Formula & Symmetry & System & Functional & Result & experiment \\
\hline
magnesium orthosilicate & P-3m1 & - & evGW0@r2SCAN & calculated direct band gap 8.081 eV & Mg2SiO4 (forsterite, Pnma): band gap = 8.7 eV (300 K, normal-incidence specular reflectance) \\
potassium niobate & Amm2 & - & LDA & calculated direct band gap 2.505 eV & - \\
BaInP & P3m1 & on the lattice of SrInP & WC & calculated direct band gap 0.680 eV & - \\
Ga4GeO4 & I-4 & - & WC & calculated direct band gap 0.945 eV & - \\
Ba3SrTaNbO9 & P3m1 & - & HSE06 & calculated direct band gap 4.808 eV & - \\
orthorhombic tridymite (silica) & C222_1 & -2% (100) biaxial strain & PBEsol & calculated direct band gap 5.678 eV & unstrained SiO2 (P42/mnm): optical gap = 8.75 eV (single crystal, 290 K, optical absorption threshold) \\
SrPdO3 & C2/m & +1% (010) biaxial strain & HSE06 & calculated direct band gap 3.387 eV & - \\
PbHg2ZnTe4 & Pmm2 & - & HSE06 & calculated direct band gap 1.285 eV; mh* (harmonic average over directions) 0.632 m₀ & - \\
aluminum vanadate & C2/m & - & WC & calculated direct band gap 2.462 eV & - \\
Ca6ZrSe8 & Fm-3m & - & DSH & calculated direct band gap 3.233 eV & - \\
Sr6Ca2N4Se & R3m & +1.6% biaxial strain in the (0001) plane & HSE06 & calculated direct band gap 0.824 eV; E_strained − E_unstrained 3.217 meV atom⁻¹; mean in-plane stress (negative in compression) 1.176 GPa & - \\
ordered Sc0.25Al0.75N & P3m1 & -2% (0001) biaxial strain & mTASK & calculated direct band gap 4.234 eV & - \\
B3PAsSb & Cm & ε_[100] = +0.8%, uniaxial & DD-RSH-CAM & calculated direct band gap 1.582 eV & - \\
Ti2Sn2O7 & C2/m & - & TM & calculated direct band gap 0.765 eV & - \\
YHOSe & P2_1/m & - & HSE06 & calculated direct band gap 3.782 eV & - \\
CsRbLi2I4 & Imm2 & -1% (100) biaxial strain & PBEsol & calculated direct band gap 3.607 eV & - \\
ordered Sc0.625Ga0.375N & P4mm & in the Sc5Al3N8 lattice & r2SCAN & calculated direct band gap 0.725 eV & - \\
ordered Mg0.25Zn0.75Te & P-43m & - & HSE06 & calculated direct band gap 2.320 eV & Mg0.25Zn0.75Te (alloy, F-43m): band gap = 2.4 eV (UV-vis-NIR transmittance) \\
Ag2WSe4 & I-42m & - & HSE06 & calculated direct band gap 2.012 eV; mh* (harmonic average over directions) 0.661 m₀ & - \\
BiSbTe5 & Cm & ε_[010] = -2%, uniaxial & evGW0@r2SCAN & calculated direct band gap 1.002 eV & - \\
AgCuPbSiTe4 & I-4 & - & HSE06 & calculated direct band gap 1.668 eV; mh* (harmonic average over directions) 0.332 m₀ & - \\
GaAlAs2 & Pmm2 & on the lattice of GaAlP2 & vdW-DF-cx & calculated direct band gap 1.098 eV & - \\
zinc hexafluorotitanate & Fm-3m & +3% (001) biaxial strain & HSE06 & calculated direct band gap 6.670 eV & - \\
pyrite-type SnO2 & Pa-3 & +1.5% shear strain between [110] and [001] & HISS & calculated direct band gap 4.192 eV; E_strained − E_unstrained 1.064 meV atom⁻¹; shear stress 2.117 GPa & unstrained SnO2 (P42/mnm): band gap = 3.6 eV (0 K) \\
ordered Cd0.5Zn0.5Te & P3m1 & in the MgZnTe2 lattice & Hartree-Fock & calculated direct band gap 7.610 eV & - \\
CsAuCaTe2 & Cmme & - & LMBJ & calculated direct band gap 2.754 eV & - \\
CsRbLiInH6 & P3m1 & - & GLLB-SC & calculated direct band gap 4.051 eV & - \\
La4Se3SCl4 & Pm & +1.2% (001) biaxial strain & M08-HX & calculated direct band gap 4.372 eV & - \\
Cs2LiInF6 & P-3m1 & +1.5% [11-20]/[0001] shear strain & HSE06 & calculated direct band gap 7.722 eV; E_strained − E_unstrained 0.042 meV atom⁻¹; shear stress 0.048 GPa & - \\
TaAsO5 & P4/nmm & in the TaPO5 lattice & HISS+SOC & calculated direct band gap 7.253 eV & - \\
Li3VSe4 & P-43m & - & HSE06 & calculated direct band gap 2.811 eV; mh* (harmonic average over directions) 1.445 m₀ & - \\
SnGeSi2O8 & C2/m & - & HSE06 & calculated direct band gap 4.684 eV & - \\